DFT results

Task: estimate the r2SCAN+rVV10 result for orthorhombic LiSCN (space group Pnma, orthorhombic).
Answer: ε(0) 8

Q: What does r²SCAN give for orthorhombic RbLuF4 (space group Cmcm, orthorhombic)?
A: The ε(0) is 6.

Task: estimate the HSE06 result for orthorhombic BeCN2 (space group Cmc2_1, orthorhombic).
Answer: ε(0) 9

Q: What does r2SCAN+D4 give for LiCd2BrCl4 (space group P3m1)?
A: The ε(0) is 7.

Task: estimate the HSE06 result for tetragonal ZnCN2 (space group I-4m2, tetragonal).
Answer: ε(0) 7

Q: What does r²SCAN give for tetragonal LaOCl?
A: The ε(0) is 15.
As measured, LaOCl (P4/nmm) has a static permittivity of 10.8 (nanostructure, along c).

Q: What does r²SCAN give for orthorhombic HCN (space group Imm2)?
A: The ε(0) is 3.

Task: estimate the r²SCAN result for PbHgO2 (space group R-3m).
Answer: ε(0) 38

Q: What does r2SCAN+rVV10 give for monoclinic LiPb2Br5 (space group C2/c, monoclinic)?
A: The ε(0) is 34.

Task: estimate the r²SCAN result for rhombohedral TlIO3 (space group R3m, rhombohedral).
Answer: ε(0) 24

Task: estimate the r2SCAN+rVV10 result for monoclinic TlBiCl4 (space group P2/c, monoclinic).
Answer: ε(0) 13

Task: estimate the HSE06 result for rhombohedral NaBeH3 (space group R-3c, rhombohedral).
Answer: ε(0) 8

Task: estimate the r2SCAN+rVV10 result for tetragonal MgGa2Te4 (space group I-4, tetragonal).
Answer: ε(0) 10

Q: What does r²SCAN give for K2PtF6 (space group P-3m1)?
A: The ε(0) is 6.

Task: estimate the r2SCAN+rVV10 result for LaTaO4 (space group Cmc21).
Answer: ε(0) 44
As measured, LaTaO4 (monoclinic P21/c) has a static permittivity of 21.2 (ceramic, 300 K, infrared reflectivity fit).

Task: estimate the r²SCAN result for monoclinic TiOF2 (space group C2, monoclinic).
Answer: ε(0) 58

Task: estimate the r2SCAN+rVV10 result for RbTaOCl4 (space group Pmn21).
Answer: ε(0) 7

Task: estimate the r2SCAN+rVV10 result for rhombohedral KPt2Se3 (space group R-3m, rhombohedral).
Answer: ε(0) 11

Task: estimate the r²SCAN result for PbZnF6 (space group R-3).
Answer: ε(0) 7

Q: What does r²SCAN give for monoclinic ZrGe2O6 (space group C2, monoclinic)?
A: The ε(0) is 6.

Task: estimate the r2SCAN+rVV10 result for monoclinic SbI3 (space group Cc, monoclinic).
Answer: ε(0) 20
Experiment gives SbI3 (R-3) a static permittivity of 9.1 (at 3.75e8 Hz).

Task: estimate the r2SCAN+rVV10 result for orthorhombic Tl3InCl4 (space group Pmm2, orthorhombic).
Answer: ε(0) 40

Task: estimate the HSE06 result for rhombohedral CaB2S4 (space group R-3, rhombohedral).
Answer: ε(0) 12

Q: What does r²SCAN give for 3R delafossite YCuO2?
A: The ε(0) is 10.

Q: What does r2SCAN+rVV10 give for Pd3P2Se6S2 (space group P-3m1)?
A: The ε(0) is 8.

Task: estimate the r2SCAN+rVV10 result for cubic K2Sn2O3 (space group I2_13, cubic).
Answer: ε(0) 9

Q: What does r²SCAN give for monoclinic Mg2VN3 (space group Cc, monoclinic)?
A: The ε(0) is 14.

Q: What does r2SCAN+rVV10 give for tetragonal BaLa2Se4 (space group I-42d, tetragonal)?
A: The ε(0) is 20.

Task: estimate the r²SCAN result for rhombohedral Ba2NdSbO6 (space group R-3, rhombohedral).
Answer: ε(0) 22

Task: estimate the r2SCAN+rVV10 result for orthorhombic BiTeCl (space group Pnma, orthorhombic).
Answer: ε(0) 41

Q: What does r2SCAN+rVV10 give for monoclinic NaPa3O8 (space group C2/m, monoclinic)?
A: The ε(0) is 23.

Task: estimate the r²SCAN result for triclinic KSb2(PO4)(SO4)2 (space group P-1, triclinic).
Answer: ε(0) 14